Computed values

crystal, symmetry, system, experimental value, functional, remark, result
Ru4FeGa5(110) surface, No. 123, 6.3 Å slab, -, r2SCAN meta-GGA, -, magnetization M 0.43 μB/atom
SnGeSeTe, No. 6, -, -, rev-vdW-DF2, -, calculated Eg 0.23 eV
Ga3NP2, I-4m2, "(100) surface, 7.3 Å film", -, DFT (PBEsol), -, calculated minimum direct band gap 0.410 eV
Sc3MnAl3Si2, P31m, "Sn substituting for Si, 1 in 6", -, r2SCAN meta-GGA, not the ground state, cell length a 6.665 angstrom; lattice constant c 4.058 angstrom; mean dopant-site bond length (CN = 9) 2.847 angstrom; per-atom volume change ΔV/V0 2.335 %
CdTiTeO6(11-20) surface, No. 149, 10.3 Å slab, -, DFT (PBEsol), -, specific surface energy 1.12 J m-2
orthorhombic silicon diphosphide, No. 62, "two-dimensional (2D) nanosheet, 3 layers thick", "bulk SiP2 (orthorhombic layered, Pnma): smallest direct gap 2.26 eV (polarisation-resolved reflectance contrast)", HSE06+D3(BJ), -, calculated minimum direct band gap 2.032 eV; directionally averaged hole effective mass (harmonic mean) 0.788 m0
Cr2GaN, R3m, "(11-20) surface, 4.2 Å film", -, GAM, "doubtful: the cells may be in different spin or electronic states, so their differences needn't come from the stated change", magnetization M 0.86 μB/atom
Ge2Si7C(11-20) surface, No. 160, 3.7 Å slab, -, DFT (PBEsol), -, specific surface energy 0.85 J m-2
La2PdNiSb2, No. 187, -, -, PET-OMat-S (machine-learned potential), -, lowest optical-branch frequency at the BZ center (negative for an imaginary mode) -38.98 cm^-1
Ba2CaTeO6, -, "(110) film, about 12 Å thick, with Se for the outermost O", -, r2SCAN meta-GGA, -, VBM depth below vacuum 4.91 eV
Nb4Ru5Ir, No. 2, "neutral point defect Ir_Nb (12-fold site), relative to the pure elements, supercell of 30 atoms", -, BEEF-vdW, doubtful: it includes the strain energy of another functional's geometry, formation energy 0.56 eV
Sr4NiS6, No. 167, -, -, optPBE-vdW, doubtful: it includes the strain energy of another functional's geometry, ΔEf -1.70 eV atom⁻¹
GaAl2P2Sb(010) surface, No. 8, 10.0 Å slab, -, HSE06 hybrid DFT, -, calculated Eg 1.48 eV
Cs2MgBr4, I4/mmm, -, -, MACE-MPA-0+D3(BJ) (machine-learned potential), -, B0 18 GPa
Mg3Y3Pd2Au(10-10) surface, No. 189, 19.3 Å slab, -, DFT (PBEsol), -, specific surface energy 1.25 J m-2
Rb2KOCl(110) surface, No. 63, 15.8 Å slab, -, HSE12s, -, electron affinity (EA) 0.95 eV
Ca2AuGa(110) surface, No. 123, 7.6 Å slab, -, mBEEF, -, work function 3.32 eV
RuIr5(110) surface, No. 123, 7.6 Å slab, -, HSE06 hybrid DFT, -, work function 5.65 eV
Sn3Te(110) surface, No. 123, 6.1 Å slab, -, DFT-LDA, doubtful: it includes the strain energy of another functional's geometry, specific surface energy 0.39 J m-2
La2NiGaO6, No. 12, "neutral point defect V_O (site 2 of 2), 40-site supercell", -, DFT (PBEsol), doubtful, total magnetic moment per cell 4 μ_B
ZnAuAg3, Cm, -, -, HSE12s, -, calculated Eg 0.00 eV
In4Ga3As7, No. 1, "neutral point defect V_In (site 4 of 4), relative to the pure elements, supercell of 28 atoms", -, r2SCAN+rVV10, doubtful: it includes the strain energy of another functional's geometry, formation energy 3.70 eV
Hf4N, Cmmm, -, -, r2SCAN meta-GGA, -, density of electronic states g(E) within roughly 0.4 eV on either side of the Fermi level 0.509 states/eV per atom
Hf2CrIn, No. 123, -, -, r2SCAN meta-GGA, -, cell length a 3.323 angstrom; lattice constant c 6.871 angstrom